Formula; Space group; Case; expt.; Method; Remark; Result
TiSnO4; Cmmm; -; -; rigid-ion Morse (force field); without LO-TO splitting; maximum zone-center phonon frequency (no LO-TO splitting) 871 cm⁻¹
fcc nickel; -; ε_[001] = +1.6%, uniaxial; unstrained Ni (Fm-3m): saturation moment per atom 0.616 μB (near 0 K); PBE; -; net magnetization 0.64 μ_B/atom
1T-tungsten disulfide; -; -; WS2 (R3m): volume 17.74 Å³/atom (diffraction); GFN1-xTB (tight binding); -; cell volume per atom 16.2 Å3/atom
hexagonal B4Ir6LaLu; P6/mmm; -; -; PET-OMat-S (machine-learned potential); -; K0 242 GPa
sinoite (disilicon dinitride oxide); -; at 5 GPa; -; HSE06; -; computed band-gap energy 6.96 eV
orthorhombic Al2Bi3In2P; Pmm2; ε_biax = -2.4% in the (010) plane; -; MACE-MPA-0 (machine-learned potential); -; cell volume per atom 31.6 Å3/atom
NbWSn2Se8; P3m1; at 6 GPa; -; rev-vdW-DF2; -; electronic density of states near the Fermi level (within about 0.4 eV) 0.427 states/eV per atom
monoclinic HfSi4TiV2; Pm; +1.5% [100]/[010] shear strain; -; r2SCAN+rVV10; -; electronic density of states near the Fermi level (within about 0.2 eV) 0.566 states/eV per atom